First-principles data

With PBEsol, we obtain for ordered GaTa0.5Nb0.5O4 (Cmmm) a bulk modulus of 203 GPa.

With PET-OMat-S (machine-learned potential), we obtain for InAlO3 (R3m) a bulk modulus of 182 GPa.

Calculations on ScMgS2 (R-3m) with HSE06 yield an elastic Debye temperature of 548.9 K.

With PBEsol, we obtain for CuGePS (R3m) (+1.12% shear deformation between [1-100] and [11-20]) (remark: without LO-TO splitting) a top optical phonon of 397 cm-1.

With r2SCAN+SOC, we obtain for ZrTa2W3 (P2/m) an energy of formation of 0.1 eV/atom.

Calculations on ordered Ca0.5Sr2.5As2 (P-3m1) with r2SCAN yield an energy of formation of -1.3 eV/atom.

With SevenNet-0 (machine-learned potential), we obtain for SnMgP2O8 (C2/m) (-0.5% biaxial strain parallel to (100)) a volume of 12 Å³/atom.

Calculations on Zr2Ru3PdSi3 (Amm2) with r2SCAN yield a calculated band gap of 0.0 eV.

With PBEsol, we obtain for NiSnO3 (R-3) a net moment of 0.4 μB/atom.

With r2SCAN, we obtain for Al3AuZr2 (R-3m) a phonon-limited resistivity at 300 K of 47 μΩ cm.

Calculations on B2NAs (P-4m2) (at 2.5 GPa) with QSGW yield a calculated smallest direct gap of 1.004 eV.

Calculations on PtTi3B4 (Pmmm) with BLYP (remark: doubtful: it includes the strain energy of another functional's geometry) yield an energy of formation of -0.9 eV/atom.

Calculations on AgNaTe (F-43m) with PBEsol on HSE06 bands + SOC yield an electron mobility at 300 K (mean over directions) of 391.9 cm²/(V s) and a hole mobility at 300 K (mean over directions) of 42.11 cm²/(V s).

Calculations on Ca3STe2 (P-3m1) with r2SCAN+D3(BJ) (remark: doubtful: it includes the strain energy of another functional's geometry) yield an energy of formation of -2.1 eV/atom.

Calculations on HgPbTeSe (Cm) with mTASK (remark: doubtful) yield a mean electron mass of 0.52 m_e.

Calculations on ordered SrCaMgAs0.5P1.5 (Cm) with HISS yield a volume of 25 Å³/atom.

With r2SCAN, we obtain for NbCsTeO6 (P312) a lattice constant a of 5.325 Å, a lattice constant c of 6.719 Å, a density of 4.523 g/cm³ and a mean distance to the nearest neighbour of 2.072 Å.

With PBEsol, we obtain for BeMgSi2P4 (I-4) a lowest optical phonon at the zone centre (negative if imaginary) of 130.8 cm⁻¹.

With BEEF-vdW, we obtain for Zr2MoSe3Te3 (Cm) (remark: not the ground state) a density of states within about 0.2 eV of the Fermi level of 0.432 states/eV per atom, a spin polarisation near the Fermi level of 48.08 % and a largest spin moment on one atom of 1.805 μB.

With PBEsol, we obtain for InNi3Ag2 (R-3m) an elastic constant C33 of 187.5 GPa, an elastic constant C44 of 46.21 GPa, a Drude plasma energy (mean over directions) of 3.922 eV, a Drude plasma energy (in the basal plane) of 4.035 eV, a Drude plasma energy (along c) of 3.686 eV and a resistivity times mean free path, ρλ (mean over directions) of 11.12 10⁻¹⁶ Ω m².

Calculations on ordered YP0.25Sb0.75 (Cmmm) (same cell size and shape as Sc4PSb3) with PET-OMat-S (machine-learned potential) yield a lowest optical phonon at the zone centre (negative if imaginary) of 70.83 cm⁻¹.

With r2SCAN, we obtain for CsScGeBr6 (P312) (+4.5% shear strain between [11-20] and [0001]) an energy relative to the unstrained cell of 1.170 meV/atom and a shear stress of 0.200 GPa.

With r2SCAN, we obtain for Mn2CoSi (F-43m) (on the lattice of Mn2RuSi) (remark: doubtful: a control may not isolate what it is meant to, or may not be quite as described) a lowest optical phonon at the zone centre (negative if imaginary) of 182.4 cm⁻¹.

Calculations on GaAl2N3 (Imm2) (-0.75% uniaxial strain along [001]) with DD-r2SCANH yield a calculated band gap of 5.3 eV. In experiments on GaAl2N3 (alloy, P63mc), the band gap is 4.87 eV (film, optical transmittance and reflectance).